First-principles data

LaYAl2O6 (P4/mmm, tetragonal) | DFT-PBEsol | volume 10.4 Å³/atom
Ni4AgCuIn2 (Pm, monoclinic) | DFT-r2SCAN | volume 13.7 Å³/atom
Na2MgSe2 (P-4m2, tetragonal) | LAK | volume 27.8 Å³/atom
Mo2CrN3 (R32) | MS2 | volume 9.4 Å³/atom
cubic perovskite KBiO3 | PBE+D3(BJ) | volume 15.8 Å³/atom
HfZr2TiO8 (Pmm2, orthorhombic) | PET-MAD-S 1.6 (machine-learned potential) | volume 10.9 Å³/atom
HfMoP (P-62m, hexagonal) | PET-MAD-S 1.6 (machine-learned potential) | volume 15.7 Å³/atom
BaSrTi2O6 (Fm-3m, cubic) | DFT-PBE | volume 12.7 Å³/atom
Al3FeCo2Ni2 (I4mm, tetragonal) | DFT-PBEsol | volume 11.4 Å³/atom
Sn2CGe (R3m) | DFT (LDA) | volume 20.8 Å³/atom
Hg4Mg3Zn3S4Te6 (Pm) | SevenNet-l3i5+D3(BJ) (machine-learned potential) | volume 28.4 Å³/atom
cubic BaTiO3 (Pm-3m) | r²SCAN+D3(BJ)-ATM | volume 12.7 Å³/atom; vs experiment: volume = 12.86 Å³/atom (diffraction)
In3Ga2PAs4 (R3m) | DFT-PBE | volume 26.7 Å³/atom
YLuAsBi (R3m, rhombohedral) | DFT-PBE | volume 27.2 Å³/atom
CuNbO3 (C2/m) | MACE-MPA-0 (machine-learned potential) | volume 15.9 Å³/atom
AgInGe2O6 (R-3) | DFT-PBEsol | volume 13.7 Å³/atom
Ni2CdO4 (I41/a, tetragonal) | PET-OMat-S (machine-learned potential) | volume 11.4 Å³/atom
Hf2ZrSTe4Se (Cm, monoclinic) | r²SCAN+D3(BJ) | volume 29.0 Å³/atom
AgInTe2 (R3m, rhombohedral) | PET-OMat-S (machine-learned potential) | volume 35.3 Å³/atom; vs experiment: AgInTe2 (I-42d): volume = 33.02 Å³/atom (diffraction)
Sb4Se3Te3 (Pm, monoclinic) | PBE+D3(BJ) | volume 28.9 Å³/atom
GaS (P63mc) | SevenNet-l3i5+D3(BJ) (machine-learned potential) | volume 21.4 Å³/atom; vs experiment: GaS (P63/mmc): volume = 21.57 Å³/atom (diffraction)
rock-salt TiN (Fm-3m) | DFT-PBE | volume 9.6 Å³/atom; vs experiment: volume = 9.51 Å³/atom (diffraction)
C (Ia-3) | SCC-DFTB+LJ (tight binding) | volume 5.7 Å³/atom; vs experiment: C (Fd-3m): volume = 5.67 Å³/atom (303 K, diffraction)
TiNbO4 (Cmmm, orthorhombic) | DFT-PBEsol | volume 11.0 Å³/atom